Computed values

| Crystal | Symmetry | Functional | Remark | ΔEf [eV atom⁻¹] | lab value |
|---|---|---|---|---|---|
| Mn6CN2 | P-31m | PBEsol | - | -0.3 | - |
| Hf2Ni2Sn | P42/mnm, #136 | MACE-MPA-0 (machine-learned potential) | - | -0.6 | - |
| Sc3RuCoAl2Ga2 | Pm | PBEsol | - | -0.6 | - |
| Ag2BRh4Sc2 | I4/mmm, #139 | r2SCAN | - | -0.6 | - |
| ordered Ta0.75Nb0.25Mo | Im-3m, #229 | PET-OMat-S (machine-learned potential) | - | -0.2 | - |
| Al2C2Ti3W | P3m1, #156 | PBEsol | - | -0.7 | - |
| FeNi4Pd | C2/m, #12 | HSE06 | doubtful: it includes the strain energy of another functional's geometry | -0.2 | - |
| Cd3Se3Te2Zn2 | Cm, #8 | PET-OMat-S (machine-learned potential) | - | -0.6 | - |
| F6HgLiRb | P312, #149 | MS0 | doubtful: it includes the strain energy of another functional's geometry | -1.7 | - |
| Ni3Ag6InSb | Cm | PBEsol | - | 0.1 | - |
| SiTi | Cmmm, #65 | PET-OMat-S (machine-learned potential) | doubtful: a label or description may not fit the structure that was computed | -0.5 | SiTi (Pnma): formation enthalpy = -143 kJ/mol, or -0.741 eV/atom (mass spectrometry) |
| AlCu4Ga3Se2Te6 | P1, #1 | PBEsol | - | -0.3 | - |
| V3FePt12 | P4/mmm | MACE-MPA-0 (machine-learned potential) | - | -0.4 | - |
| AlGa2Ni3 | P-3m1, #164 | r2SCAN | - | -0.5 | - |
| Cl6CsInV | P312, #149 | PBEsol | not the ground state | -1.4 | - |
| Hf2Se10V2Zr | C2/m, #12 | SevenNet-0 (machine-learned potential) | doubtful: it includes the strain energy of another functional's geometry | -1.0 | - |
| NbW | Fd-3m, #227 | PET-OMat-S (machine-learned potential) | - | 0.0 | - |
| HfPtSe6Zr | Cm, #8 | vdW-DF-C09 | doubtful: it includes the strain energy of another functional's geometry | -1.0 | - |
| FeLa | R-3m, #166 | PBEsol | - | 0.1 | - |
| scheelite-type LuVO4 | I41/a | r2SCAN+rVV10 | doubtful: it includes the strain energy of another functional's geometry | -3.3 | - |
| Sb3Te2 | R-3m, #166 | PET-OMat-S (machine-learned potential) | doubtful: it relaxed to a cell whose proportions differ from the given one's by over 8% | -0.1 | - |
| PbMn2Br6 | C2/m | r2SCAN+D3(BJ) | - | -1.4 | - |
| Mo3Nb2 | P4/mmm, #123 | r2SCAN+SOC | doubtful: it includes the strain energy of another functional's geometry | -0.1 | - |
| CoNi | Pnma, #62 | AM05 | doubtful: it includes the strain energy of another functional's geometry | 0.0 | - |
| C4Ge4Si3Sn5 | Cm, #8 | MS2 | doubtful: it includes the strain energy of another functional's geometry | 0.4 | - |
| Zr2TiMoSe8 | C2/m | HSE06 | doubtful: it includes the strain energy of another functional's geometry | -1.1 | - |
| Ta6InSn | Pm-3 | r2SCAN | - | 0.0 | - |
| BaBiCu | I41md, #109 | MACE-MPA-0 (machine-learned potential) | - | -0.5 | - |
| GeP | R-3m, #166 | optB86b-vdW | doubtful: it includes the strain energy of another functional's geometry | 0.0 | GeP (C2/m): formation enthalpy = -21 kJ/mol (298.15 K) |
| Ag2AlCu10Rh2Ta | Fmm2, #42 | PET-OMAD-S (machine-learned potential) | - | 0.1 | - |
| Co2Al5 | P63/mmc | PBEsol | - | -0.5 | formation enthalpy = -70 kcal/mol, or -0.434 eV/atom (298 K) |
| Au2CuTi | P4/mmm, #123 | HSE06 | doubtful: it includes the strain energy of another functional's geometry | -0.3 | - |